[PET-OMAD-S (machine-learned potential)] KAgTe (P-6m2): C44 = 7.84 GPa, Voigt-Reuss-Hill Poisson ratio ν_VRH = 0.274, v_L (polycrystal) = 3.031 km s⁻¹, polycrystalline transverse sound velocity = 1.690 km s⁻¹, Debye characteristic temperature from elastic data = 177.3 K
[DFT (LDA)] cubic intermetallic FeGa2 (No. 225) (remark: not the ground state; doubtful): K_0 = 140 GPa
[DFT (LDA)] Ga4NAs2Sb (I-42m): volume per atom = 20.0 Å³/atom
[DFT-r2SCAN] B2 CoSi, +1% uniaxial strain parallel to [001] (remark: without LO-TO splitting): highest Γ-point phonon frequency = 290 cm⁻¹; vs expt.: unstrained CoSi (P213): highest zone-centre phonon = 420 cm⁻¹ (single crystal, infrared reflectivity)
[r2SCAN+D3(BJ)-ATM] tetragonal strontium cadmium bismuth fluoride (SrCdBiF) (No. 129), -1% uniaxial strain parallel to [110]: volume per atom = 24.2 Å³/atom
[SevenNet-0 (machine-learned potential)] MgLaNi2Sb2 (P-3m1): C44 = 24.57 GPa, Voigt-Reuss-Hill Poisson ratio ν_VRH = 0.372, v_L (polycrystal) = 3.939 km s⁻¹, polycrystalline transverse sound velocity = 1.779 km s⁻¹, Debye characteristic temperature from elastic data = 217.9 K
[DFT-PBEsol] monoclinic Al2 As2 Ga1 In1 Sb2 (No. 8), under uniaxial strain of +3.6% in the [010] direction, other dimensions fixed (remark: without LO-TO splitting): highest Γ-point phonon frequency = 323 cm⁻¹
[DFT-PBEsol] tetragonal barium molybdenum ruthenium arsenide (BaMoRuAs2) (No. 119): C33 = 93.34 GPa, C44 = 32.65 GPa, direction-averaged Drude plasma frequency = 2.921 eV, ħω_p,ab = 3.456 eV, Drude plasma frequency for light polarized along c = 1.305 eV, (ρλ)_avg over directions = 16.39 10⁻¹⁶ Ω m²